First-principles data

Compound, Space group, System, Method, Cell volume per atom [Å^3/atom], expt.
TiSn, "P63/mmc, no. 194", -, DFT (r2SCAN), 22.2, -
ordered Mg0.25Hg0.25Zn0.5Te, "I-42m, no. 121", -, DFT (r2SCAN), 31.5, -
beta-Sn, -, -3.6% uniaxial strain along [100], hybrid DFT (HSE06), 27.1, "unstrained Sn (I41/amd): volume = 27.06 Å³/atom (298 K, diffraction)"
AgCuMgSnTe4, "I-4, no. 82", -2% uniaxial strain along [001], DFT-PBEsol, 30.8, -
La2ZnO2, I4/mmm, -, DFT (LDA), 20.6, -
Pb2HfZrO6, P1, at 6 GPa, hybrid DFT (HSE06), 13.8, -
RuRhAl, Cmcm, -, hybrid DFT (HSE06), 13.7, -
VHfTaC3, "P-3m1, no. 164", -, PET-OMAD-S (machine-learned potential), 10.6, -
Ru3Al5, "Pmm2, no. 25", -, DFT (LDA), 13.9, -
Ba2SrO3, Immm, -, DFT-PBEsol, 19.4, -
Ta2V2GeSi, P4mm, -, SevenNet-0 (machine-learned potential), 15.1, -
wolframite-type ScNbO4, P2/c, -, SevenNet-l3i5 (machine-learned potential), 12.1, -